Ba3Pt3Ga [C2/m] by r²SCAN -> volume 28.4 Å³/atom
TiCoY2O6 [No. 14] by r²SCAN+U -> volume 11.4 Å³/atom
Ga4Ru4Sr3 [No. 217] by r²SCAN -> volume 21.4 Å³/atom
elemental tin (Sn) [No. 191] by r²SCAN -> volume 27.5 Å³/atom; vs lab value: Sn (I41/amd): volume 27.06 Å³/atom (298 K, diffraction)
FeLaCaSbO6 [No. 1] by r²SCAN+U -> volume 12.7 Å³/atom
V2Ru5Rh [I4/mmm] by r²SCAN -> volume 13.4 Å³/atom
C19H11Cl2CuN3OS2 [No. 2] by r²SCAN+rVV10 -> volume 11.5 Å³/atom
Ga3PtSr3 [No. 12] by r²SCAN -> volume 27.4 Å³/atom
Bi2SnHg [No. 166] by r²SCAN+rVV10 -> volume 29.7 Å³/atom
Fr3Cd2Cl7 [I4/mmm] by r²SCAN+rVV10 -> volume 31.8 Å³/atom
SnLi4P6O18 [No. 1] by r²SCAN -> volume 11.7 Å³/atom
Sn2Ni2VSc [No. 31] by r²SCAN -> volume 17.5 Å³/atom
Nb2GdN4 [No. 63] by r²SCAN -> volume 11.9 Å³/atom
ZnIrRhV [No. 216] by r²SCAN -> volume 13.5 Å³/atom
Ga6Pd4Ca [No. 187] by r²SCAN -> volume 17.0 Å³/atom
TiAuAl2 [P4/mmm] by r²SCAN -> volume 15.7 Å³/atom
CaPt3P [P4mm] by r²SCAN -> volume 17.5 Å³/atom
PdNi2Se4 [No. 2] by r²SCAN -> volume 18.4 Å³/atom
InCuRbBr6 [No. 1] by r²SCAN+U+rVV10 -> volume 32.2 Å³/atom
Y2PI2 [No. 164] by r²SCAN+rVV10 -> volume 30.5 Å³/atom
SrGe2VO7 [No. 5] by r²SCAN+U -> volume 12.6 Å³/atom
Al3PdSr3Si2 [No. 189] by r²SCAN -> volume 22.6 Å³/atom
Rb3GeS3 [No. 12] by r²SCAN+rVV10 -> volume 30.6 Å³/atom
C4H12Cl4N2Pt [No. 64] by r²SCAN+rVV10 -> volume 11.3 Å³/atom; vs lab value: volume 11.59 Å³/atom (173 K, diffraction)